- tetragonal NiCr8 (space group I4/mmm): DFT-r2SCAN average volume per atom 11.2 A^3/atom
- cubic PbCo2Mn (space group Fm-3m), under uniaxial strain of +1.5% in the [001] direction: DFT-PBEsol average volume per atom 13.6 A^3/atom
- monoclinic SnCdAg2STe3 (space group Cm), ordered, space group Cm, 50% unlike pairs: DFT-HSE06 average volume per atom 31.6 A^3/atom
- tetragonal InNi4Y2Si3 (space group P-4m2): SevenNet-l3i5 (machine-learned potential) average volume per atom 15.9 A^3/atom
- tetragonal RuTa3 (space group P4/mmm), -0.75% equibiaxial strain in (001): optPBE-vdW average volume per atom 17.0 A^3/atom
- orthorhombic ZnCo2Sc2 (space group Immm): DFT-PBEsol average volume per atom 15.1 A^3/atom
- cubic IrFe4Ti (space group F-43m), under uniaxial strain of -2.4% in the [001] direction: DFT-PBEsol average volume per atom 11.8 A^3/atom
- rhombohedral Ag2CaLi2As2 (space group R-3m): PET-OMAD-S (machine-learned potential) average volume per atom 18.2 A^3/atom
- monoclinic C7H5BrO2 (space group P2_1): r2SCAN+rVV10 average volume per atom 10.7 A^3/atom
- tetragonal Sc3Cu3SiSe8 (space group P-4): PET-MAD-S 1.6 (machine-learned potential) average volume per atom 24.6 A^3/atom
- tetragonal SnZn2Co4Fe (space group P4/mmm): DFT (LDA) average volume per atom 11.6 A^3/atom
- Hg4ZnSeTe4 (space group I-4m2): DFT-PBEsol average volume per atom 32.1 A^3/atom
- rhombohedral MoTaS2Se2 (space group R3m): rev-vdW-DF2 average volume per atom 19.7 A^3/atom
- monoclinic GaIn5NAs5 (space group Cm), external pressure of 6 GPa: DFT (LDA) average volume per atom 22.7 A^3/atom
- L10 NiFe (space group P4/mmm): EAM (force field) average volume per atom 10.3 A^3/atom [measured: volume = 11.49 Å³/atom (diffraction)]
- monoclinic CuGe2As3 (space group Cc), external pressure of 0.5 GPa: SOGGA average volume per atom 21.4 A^3/atom